Simulation summary

| Formula | Space group | Case | experiment | Functional | Result |
|---|---|---|---|---|---|
| trigonal Zr<sub>3</sub>B<sub>3</sub>N | P-3m1, no. 164 | (0001)-oriented surface | - | r²SCAN | vacuum work function 4.32 eV |
| orthorhombic KInSb<sub>4</sub> | Pnma, no. 62 | temperature: 600, bands: hse06, carriers: electrons, doping: 19 | - | r²SCAN's bands fitted to HSE06's (with spin-orbit coupling) | bandgap of the input band structure (HSE06 with SOC) 0.58 eV |
| monoclinic GaAlO3 | C2/m | - | GaAlO3 (alloy, R-3c): band gap = 6.45 eV (film, XPS energy-loss onset) | HSE | calculated minimum direct energy gap 5.22 eV; density ρ 4.89 g/cc; signed distance to the hull of all other phases (positive above) 1 meV per atom |
| orthorhombic CuBSe<sub>2</sub> | Pna2<sub>1</sub>, no. 33 | (100)-oriented surface | - | r²SCAN | specific surface energy 0.26 J m⁻² |